Calculated properties

Q: What does r²SCAN give for Rb₂Li₂SiO₄ (space group P1̄, #2)?
A: The a is 5.459 Å, the unit cell dimension b is 5.637 Å, the c lattice constant is 8.664 Å, the mass density is 3.601 g cm⁻³, the mean NN distance is 1.964 Å and the average distance from Rb to its 5 nearest neighbors is 2.941 Å.
Experiment gives Rb2Li2SiO4 (P-1) a = 5.47 Å (powder, Guinier-Simon X-ray diffraction, on the paper's own axes).

Task: estimate the r²SCAN result for Ti₂IrAl₈ (space group P4/mmm, #123).
Answer: a 4.079 Å, c lattice constant 10.55 Å, mass density 4.768 g cm⁻³, mean NN distance 2.655 Å and average distance from Ti to its 12 nearest neighbors 2.836 Å

Task: estimate the r²SCAN result for the (110) surface of Co2NiB (space group I-4) (11.8 Å film) (remark: doubtful: the cells may differ in a second way, such as a distortion that only some of them made, so their differences needn't come from the stated change).
Answer: work function 4.88 eV

Q: What does revTPSS give for Cs₂SrSnGeSe₄ (space group Cm, #8) (remark: doubtful: it includes the strain energy of another functional's geometry)?
A: The E_mix (ref. Cs₂SrSn₂Se₄ and Cs₂SrGe₂Se₄, both C2/m) is -4.245 meV per atom.

Task: estimate the HSE result for Ag substituting for Au in Pd3AuBi6Sb2 (space group R-3) (1 in 4).
Answer: substitutional energy 0.58 eV

Q: What does r2SCAN+SOC give for a (0001) film of Hf2Se (about 12 Å thick, with Ti for the outermost Hf)?
A: The work function is 3.71 eV.

Task: estimate the r²SCAN result for Hf3Zr2ScCoBi2 (space group Ama2).
Answer: formation energy per atom -0.35 eV atom⁻¹

Q: What does r²SCAN give for Y₄ZnSe₃ (space group Pm3̄m, #221)?
A: The a is 5.792 Å.

Q: What does r²SCAN give for WNi₃Ru (space group Cm, #8)?
A: The DOS within ~0.4 eV of EF is 1.178 states/eV per atom and the E_mix (ref. WNi₄ and WRu₄, both I4/m) is 53.55 meV per atom.

Task: estimate the HISS result for Ba₂Pt₃AgSn₄ (space group P4̄m2, #115).
Answer: DOS within ~0.4 eV of EF 0.396 states/eV per atom

Task: estimate the HSE result for La₂Ni₂Ga (space group Cmmm, #65).
Answer: calculated band gap 0.00 eV

Q: What does HSE give for MoPt₇N₁₆ (space group P1, #1) (close dopant pair)?
A: The calculated largest spacing between adjacent energy levels near the Fermi level is 0.525 eV, the calculated occupied-unoccupied gap is 0.525 eV, the total magnetic moment per cell is 2 μ_B and the maximum local spin moment is 0.658 μ_B.

Task: estimate the PET-OMat-S (machine-learned potential) result for a neutral missing molybdenum atom (VMo) (next to 3 Co, 10 Mo and 1 Ti) in TiMo₆Co (space group C2/m, #12) (24-atom simulation cell, with respect to the elemental phases).
Answer: E_form 2.33 eV

Task: estimate the r²SCAN result for CdHgZn₃Te₅ (0 1 0) (space group Cm, #8) (8.8 Å slab).
Answer: conduction band minimum below the vacuum level 3.61 eV

Task: estimate the r²SCAN result for N substituting for S in Na3VO3S (space group R3c) (1 in 4).
Answer: a 8.468 Å, c lattice constant 11.98 Å, average distance from the dopant atom to the nearest neighboring atom 1.802 Å and ΔV/V (per-atom volumes) -1.961 %

Q: What does HISS give for a neutral missing zirconium atom (VZr) (8-fold site) in Zr₅Sn₃C (space group P6₃/mcm, #193) (supercell size: 36 atoms) (remark: doubtful: the average over energy may be far from the value at the Fermi level itself, and can even change the other way)?
A: The DOS within ~0.4 eV of EF is 0.412 states/eV per atom.

Q: What does optPBE-vdW give for a sheet of TeSe2 (space group R-3m) (2 layers)?
A: The cleavage energy Ecl is 0.34 J/m^2.

Q: What does GGA-PBEsol give for a neutral missing zinc atom (VZn) (site 6 of 6) in Zn₆S₃Se₂Te (space group P3m1, #156) (36-atom simulation cell, with respect to the elemental phases)?
A: The E_form is 3.31 eV.

Task: estimate the GGA-PBEsol result for the (010) surface of Sr2ZrSnO6 (space group P21/c) (5.8 Å film).
Answer: ionization energy 5.08 eV

Q: What does LAK give for Zr5TaGe4 (space group P4/m) (remark: doubtful: it includes the strain energy of another functional's geometry)?
A: The formation energy per atom is -0.76 eV atom⁻¹.

Q: What does DFT-LDA give for ordered AlP₀.₄Sb₀.₆ (112̄0) (space group R3m, #160) (4.2 Å slab)?
A: The ionization energy is 5.68 eV.

Q: What does GGA-PBEsol give for ScZr₂Au₆ (1 0 0) (space group C2/m, #12) (8.6 Å slab)?
A: The DOS within ~0.2 eV of EF is 0.602 states/eV per atom.

Task: estimate the r2SCAN-L result for substitutional cadmium on the aluminum site (CdAl) (next to 5 Al, 8 Cu and 1 Zr) in ZrCu₇Al₅ (space group Cm, #8) (1-in-10 replacement) (remark: doubtful: it includes the strain energy of another functional's geometry).
Answer: substitutional energy 1.03 eV

Task: estimate the TM result for a neutral missing rhenium atom (VRe) (6-fold site) in Re₃P₄ (space group P1̄, #2) (supercell size: 35 atoms).
Answer: DOS within ~0.4 eV of EF 0.355 states/eV per atom

Task: estimate the PET-OMAD-S (machine-learned potential) result for a neutral nitrogen antisite on the gallium site (NGa) in Zr₁₀Ga₆N (space group P3̄1m, #162) (34-atom simulation cell, with respect to the elemental phases).
Answer: E_form -0.47 eV

Q: What does r²SCAN give for TaZn₈ (1 0 0) (space group I4/mmm, #139) (16.3 Å slab)?
A: The work function is 4.31 eV.

Q: What does GGA-PBEsol give for a neutral palladium antisite on the tungsten site (PdW) in MgWPd₆ (space group P4/mmm, #123) (32-atom simulation cell, with respect to the elemental phases)?
A: The E_form is 0.30 eV.

Task: estimate the GGA-PBEsol result for a neutral missing silver atom (VAg) in L12 AgCu₃ (space group Pm3̄m, #221) (supercell size: 32 atoms).
Answer: 589 nm reflectivity 66.66 %, refractive index at 589 nm 1.245, k (589 nm) 3.146, refractive index at 193 nm 1.074 and k (193 nm) 1.387

Task: estimate the r²SCAN result for substitutional nitrogen on the oxygen site (NO) (site 1 of 2) in NaCoNi₂O₆ (space group C2/m, #12) (1-in-30 replacement) (remark: doubtful).
Answer: calculated largest spacing between adjacent energy levels near the Fermi level 0.484 eV

Q: What does PET-MAD-S 1.6 (machine-learned potential) give for a neutral W vacancy in W2B (space group I4/mcm) (24-atom cell, W-rich)?
A: The E_form is 2.61 eV.

Q: What does SevenNet-l3i5 (machine-learned potential) give for a neutral missing sulfur atom (VS) in ordered Cs₂S₀.₅Se₀.₅ (space group R3̄m, #166) (24-atom simulation cell, with respect to the elemental phases)?
A: The E_form is 1.79 eV.

Q: What does v2-sregTM give for a sheet of VSe2 (space group Cmce) (4 layers)?
A: The total magnetic moment per atom is 0.33 μB per atom.